crystal, space group, system, theory, remark, result, experiment
Cr4PtPd2Ni3, P4mm, -, MACE-MPA-0 (machine-learned potential), not the ground state, volume 13 Å³/atom, -
HfPtVS₆, P312, on the lattice of HfZrVS6, sX-LDA, -, magnetic moment 0.2 μB/atom, -
Ba₂Ga₃Al₄Ge, P4̄m2, +1.5% biaxial strain in the (001) plane, DFT-r2SCAN, -, lattice constant a 4.666 Å; lattice constant c 10.66 Å; density 4.751 g/cm³; mean distance to the nearest neighbour 2.835 Å; shortest distance from Ga to its first shell of neighbours 2.635 Å; longest distance from Ga to its first shell of neighbours 2.714 Å, -
TiNbMn₂, P4/mmm, on the lattice of HfNbMn2, DFT-PBEsol, -, magnetic moment 0.1 μB/atom, -
K2AgAuS2, C2/m, -, DFT-r2SCAN, -, formation energy -0.9 eV/atom, -
TaCo3, P63/mmc, -, DFT-HSE06, -, formation energy 0.3 eV/atom, -
La2FeIr4Sn3, P-4m2, -, PET-OMat-S (machine-learned potential), -, elastic constant C44 29.11 GPa; Poisson's ratio (Hill average) 0.391; longitudinal speed of sound in a polycrystal 3.795 km/s; transverse speed of sound in a polycrystal 1.605 km/s; elastic Debye temperature 194.7 K, -
TaPtGe, Pnma, -, DFT-PBEsol, -, elastic Debye temperature 215.1 K, -
In₄AlN₄As, I4̄m2, -, DFT-HSE06, -, computed band gap 0.0 eV, -
Mg₄RhPd₂Ag, R3̄m, -, DFT-PBEsol, -, density of states within about 0.2 eV of the Fermi level 0.420 states/eV per atom; elastic constant C11 167.0 GPa; elastic constant C12 80.85 GPa; elastic constant C13 56.19 GPa; elastic constant C33 188.4 GPa; elastic constant C44 15.25 GPa, -
Rh2O3(II)-type In₂O₃, -, -, DFT-r2SCAN, -, lattice constant a 7.991 Å; lattice constant b 5.527 Å; lattice constant c 5.621 Å; density 7.427 g/cm³; mean distance to the nearest neighbour 2.146 Å; shortest distance from O to its first shell of neighbours 2.139 Å, "a = 7.929, b = 5.482, c = 5.59 Å (powder, on the paper's own axes); In2O3 (phase not stated): density = 7.179 g/cm³ (cubic)"
ScTe₄, P4/mcc, -, DFT-r2SCAN, -, elastic constant C44 11.10 GPa; Poisson's ratio (Hill average) 0.212; longitudinal speed of sound in a polycrystal 2.943 km/s; transverse speed of sound in a polycrystal 1.780 km/s; elastic Debye temperature 184.1 K, -
MnIrZn₄, C2/m, +1.5% uniaxial strain along [100], SevenNet-0 (machine-learned potential), -, volume 14 Å³/atom, -
ScCoBC, Pmc2₁, -, MACE-MPA-0 (machine-learned potential), -, bulk modulus 156 GPa, -
Nb₈CuNi₃Ag₁₂, R3̄m, -, BEEF-vdW, -, density of states within about 0.4 eV of the Fermi level 1.227 states/eV per atom; spin polarisation near the Fermi level -18.58 %; largest spin moment on one atom 0.689 μB, -
CoRuZrSi₂, F222, -, DFT-r2SCAN, -, volume 14 Å³/atom, -